First-principles data

[r2SCAN+U] yttrium iron garnet (YIG): compressional wave velocity vp = 7.20 km/s, transverse acoustic velocity = 3.85 km/s, Debye temperature (ΘD) = 561 K; vs lab value: longitudinal speed of sound = 7.29 km/s (garnet, 293 K), transverse speed of sound = 3.886 km/s (garnet, 293 K, Hill average of single-crystal elastic constants, ultrasonic pulse), Debye temperature = 562 K (garnet, from elastic constants)
[DFT (LDA)] BaMn2As2 in I4/mmm: compressional wave velocity vp = 4.57 km/s, transverse acoustic velocity = 2.45 km/s, Debye temperature (ΘD) = 302 K; vs lab value: Debye temperature = 246 K (tetragonal ThCr2Si2-type, calorimetric, low-temperature heat capacity)
[PBE+D3] CeNi₂Al₃ in No. 191: compressional wave velocity vp = 6.16 km/s, transverse acoustic velocity = 3.64 km/s, Debye temperature (ΘD) = 478 K
[BEEF-vdW] A15 niobium-germanium in No. 223: compressional wave velocity vp = 5.47 km/s, transverse acoustic velocity = 2.65 km/s, Debye temperature (ΘD) = 343 K; vs lab value: longitudinal speed of sound = 5.78 km/s (300 K), transverse speed of sound = 2.9 km/s (300 K), Debye temperature = 302 K
[optB88-vdW] LaTe₃ (lanthanum tritelluride) in No. 63: compressional wave velocity vp = 3.19 km/s, transverse acoustic velocity = 1.76 km/s, Debye temperature (ΘD) = 173 K; vs lab value: Debye temperature = 180 K (from the low-temperature heat capacity, on a single crystal)
[revTPSS] Nb3Au in Pm-3n: compressional wave velocity vp = 5.11 km/s, transverse acoustic velocity = 2.52 km/s, Debye temperature (ΘD) = 316 K; vs lab value: Debye temperature = 253 K (by calorimetry)
[BEEF-vdW] LiH in Fm-3m: compressional wave velocity vp = 10.6 km/s, transverse acoustic velocity = 7.16 km/s, Debye temperature (ΘD) = 1150 K; vs lab value: longitudinal speed of sound = 10.05 km/s (polycrystal, 298 K, 7Li isotope, ultrasound), transverse speed of sound = 6.7 km/s (polycrystal, 298 K, 7Li isotope, shock waves), Debye temperature = 1135 K (from elastic constants, from ultrasonic elastic constants)
[revPBE+D3] CrP₄ (chromium tetraphosphide) in No. 15: compressional wave velocity vp = 8.55 km/s, transverse acoustic velocity = 5.33 km/s, Debye temperature (ΘD) = 714 K
[MS2] PtHg in P4/mmm: compressional wave velocity vp = 3.53 km/s, transverse acoustic velocity = 1.47 km/s, Debye temperature (ΘD) = 191 K; vs lab value: PtHg (tetragonal, P4/mmm): Debye temperature = 206 K (199Hg Mössbauer recoil-free fraction)
[r2SCAN+D4] Rh in Fm-3m: compressional wave velocity vp = 6.41 km/s, transverse acoustic velocity = 3.65 km/s, Debye temperature (ΘD) = 504 K; vs lab value: longitudinal speed of sound = 6 km/s, transverse speed of sound = 3470 m/s, Debye temperature = 480 K (fcc)
[DFT-r2SCAN] Er3Al5O12 in Ia-3d: compressional wave velocity vp = 7.34 km/s, transverse acoustic velocity = 4.24 km/s, Debye temperature (ΘD) = 638 K; vs lab value: Debye temperature = 630 K
[BEEF-vdW] chalcopyrite cadmium germanium arsenide in No. 122: compressional wave velocity vp = 4.01 km/s, transverse acoustic velocity = 2.23 km/s, Debye temperature (ΘD) = 245 K; vs lab value: longitudinal speed of sound = 3.78 km/s, Debye temperature = 253 K (single crystal)
[revPBE+D3] C-type yttrium oxide: compressional wave velocity vp = 6.65 km/s, transverse acoustic velocity = 3.49 km/s, Debye temperature (ΘD) = 472 K; vs lab value: longitudinal speed of sound = 6.66 km/s (cubic, polycrystal, 298 K, resonance), transverse speed of sound = 3.712 km/s (polycrystal, 99.7% dense, ultrasonic), Debye temperature = 460 K (approximate)
[DFT-r2SCAN] EuZn₂P₂ in No. 164: compressional wave velocity vp = 4.80 km/s, transverse acoustic velocity = 2.84 km/s, Debye temperature (ΘD) = 345 K
[r2SCAN+rVV10] rock salt calcium oxide in No. 225: compressional wave velocity vp = 8.25 km/s, transverse acoustic velocity = 4.96 km/s, Debye temperature (ΘD) = 684 K; vs lab value: longitudinal speed of sound = 8.12 km/s (298 K), transverse speed of sound = 4.92 km/s (rock salt, 298 K, Hill average of single-crystal constants, ultrasonic pulse), Debye temperature = 670 K (298 K, from elastic constants)
[r2SCAN+D4] SmPd₂Al₃ in No. 191: compressional wave velocity vp = 5.55 km/s, transverse acoustic velocity = 3.12 km/s, Debye temperature (ΘD) = 397 K
[r2SCAN+D3] LaNi₁₂B₆ in No. 36: compressional wave velocity vp = 6.67 km/s, transverse acoustic velocity = 3.64 km/s, Debye temperature (ΘD) = 561 K
[vdW-DF2] fcc iridium in No. 225: compressional wave velocity vp = 4.89 km/s, transverse acoustic velocity = 2.86 km/s, Debye temperature (ΘD) = 375 K; vs lab value: longitudinal speed of sound = 5.32 km/s (polycrystal), transverse speed of sound = 3.14 km/s (cubic, 0 K), Debye temperature = 420 K (calorimetric, limit T to 0 K)
[DFT-PBE] GdRh₂Si₂ in No. 139: compressional wave velocity vp = 5.68 km/s, transverse acoustic velocity = 3.28 km/s, Debye temperature (ΘD) = 423 K
[optB88-vdW] galena (lead sulfide) in No. 225: compressional wave velocity vp = 3.63 km/s, transverse acoustic velocity = 2.05 km/s, Debye temperature (ΘD) = 219 K; vs lab value: longitudinal speed of sound = 3450 m/s (300 K, ultrasonic pulse-echo), transverse speed of sound = 2.05 km/s (from the shear modulus and density), Debye temperature = 227 K (cubic, single crystal)
[vdW-DF-cx] BaMn₂Sb₂ in No. 139: compressional wave velocity vp = 3.40 km/s, transverse acoustic velocity = 1.87 km/s, Debye temperature (ΘD) = 209 K; vs lab value: Debye temperature = 207 K (tetragonal ThCr2Si2-type, calorimetric, PPMS calorimetry)
[revTPSS] LaAu₂Ge₂ in No. 139: compressional wave velocity vp = 3.83 km/s, transverse acoustic velocity = 2.00 km/s, Debye temperature (ΘD) = 242 K
[vdW-DF-cx] rock salt lead telluride: compressional wave velocity vp = 3.11 km/s, transverse acoustic velocity = 1.80 km/s, Debye temperature (ΘD) = 172 K; vs lab value: longitudinal speed of sound = 2807 m/s, transverse speed of sound = 1600 m/s (NaCl type), Debye temperature = 125 K (cubic, single crystal)
[AM05] Ba (barium) in No. 229: compressional wave velocity vp = 2.10 km/s, transverse acoustic velocity = 1.25 km/s, Debye temperature (ΘD) = 99.4 K; vs lab value: longitudinal speed of sound = 2080 m/s (bcc, 293 K), transverse speed of sound = 1160 m/s (295 K), Debye temperature = 110.5 K (calorimetric, T^3 term of the low-temperature heat capacity)